DFT results

With DFT (PBEsol), we obtain for C14 ZrMn2 in P63/mmc (spins ferromagnetic) a formation energy of -0.23 eV per atom. Measurements on ZrMn2 (P63/mmc) find a formation enthalpy of -74.1 kJ/mol (powder, high-temperature direct synthesis calorimetry).
Calculations on MgVO3 in Cmcm (-3% biaxial strain in the (010) plane) with r2SCAN meta-GGA yield a longest distance from O to its first shell of neighbours of 2.012 Å and a strain normal to the (010) plane of 2.532 %.
With WC, we obtain for Sc2S2Te in Immm a computed band gap of 0.49 eV.
With DFT (PBEsol), we obtain for Ti3MoSi4 in Pmmm (-3% biaxial strain in the (001) plane) a volume of 13.7 Å³ per atom.
Calculations on intermetallic VAu₄ in C2/m with rev-vdW-DF2 yield a density of states within about 0.4 eV of the Fermi level of 0.766 states/eV per atom and a largest spin moment on one atom of 2.034 μB. In experiments on VAu4 (I4/m), the ordered moment is 1 μB (for V, pulsed-field magnetization).
Calculations on Ti6CrSb2 in Amm2 (at 12 GPa) with r2SCAN-L (remark: doubtful: the average over energy may be far from the value at the Fermi level itself, and can even change the other way) yield a density of states within about 0.2 eV of the Fermi level of 1.041 states/eV per atom.
With r2SCAN meta-GGA, we obtain for Ag5Cu3 in Amm2 (-0.8% uniaxial strain along [010]) a density of states within about 0.2 eV of the Fermi level of 0.258 states/eV per atom and a uniaxial stress, positive in tension of -0.760 GPa.
With HISS, we obtain for calcium cadmium arsenide (CaCdAs) in C2/m (at the lattice parameters of CaZnAs) a computed smallest direct gap of 1.749 eV.
Calculations on Mg6CuGa in Amm2 with MACE-MPA-0 (machine-learned potential) yield a volume of 20.1 Å³ per atom.
With HSEsol, we obtain for intermetallic Ta₅WCo₆ in Immm (remark: doubtful: a missing or small moment may come from starting with too little spin, or none) a density of states within about 0.4 eV of the Fermi level of 0.637 states/eV per atom.
Calculations on Cd3Hg2ZnTe6 in P3m1 (+2.4% biaxial strain in the (0001) plane) with HSE06 hybrid DFT yield a volume of 35.4 Å³ per atom.
With DFT (PBEsol), we obtain for Al₅AsP₂Sb₂ in Imm2 (at 6 GPa) a computed smallest direct gap of 0.722 eV.
With r2SCAN meta-GGA, we obtain for lutetium hafnium nitride (Lu₃HfN₄) in Cmmm (at the lattice parameters of Y₃HfN₄) a computed band gap of 0.00 eV.
Calculations on intermetallic ZrCo₂ in Fd3̄m with DFT-LDA yield a density of states within about 0.2 eV of the Fermi level of 1.225 states/eV per atom.
With HSE06 hybrid DFT, we obtain for Y2OsPt3Si4 in P-4m2 (remark: without LO-TO splitting) a highest zone-center phonon of 451 cm⁻¹.
Calculations on Cd2Ge3O8 in C2/m (-1.2% uniaxial strain along [100]) with HSE06 hybrid DFT yield a computed smallest direct gap of 3.662 eV.
Calculations on AgF₄Sb in Pmn2₁ with PET-MAD-S 1.6 (machine-learned potential) (remark: doubtful: it relaxed to a cell whose proportions differ from the given one's by over 8%) yield a lowest optical phonon at the zone centre (negative if imaginary) of -97.28 cm⁻¹.
Calculations on intermetallic Nb₃VAu₂ in P1 with r2SCAN meta-GGA yield a density of states within about 0.4 eV of the Fermi level of 0.686 states/eV per atom and an energy relative to the Amm2 order of 9.095 meV/atom.
With MACE-MPA-0 (machine-learned potential), we obtain for intermetallic TiRh in P4/mmm a volume of 14.9 Å³ per atom. Experimentally, TiRh (P4/mmm) has a volume of 14.95 Å³/atom (diffraction).
With r2SCAN meta-GGA, we obtain for FePt2Ni6 in C2/m a volume of 11.9 Å³ per atom.
Calculations on InSSbSe₂ in P3m1 (uniaxial strain ∥ [112̄0]: -1%) with HSE06+D3(BJ) yield a computed band gap of 0.87 eV.
Calculations on strontium calcium oxide (Sr₃CaO) in Pm3̄m with DFT (PBEsol) (remark: without LO-TO splitting) yield a highest zone-center phonon of 181 cm⁻¹.
Calculations on lithium zirconium tin oxide (Li₈ZrSnO₈) in Amm2 with GLLB-SC yield an electron effective mass of 0.76 electron masses.
With HSE06 hybrid DFT, we obtain for Ge₂HfO₈Si in C2/m (C2/m configuration, 67% heteroatomic pairs) a lattice constant a of 8.771 Å, a lattice constant b of 5.871 Å, a lattice constant c of 4.466 Å, a density of 6.932 g/cm³ and a mean distance to the nearest neighbour of 1.839 Å.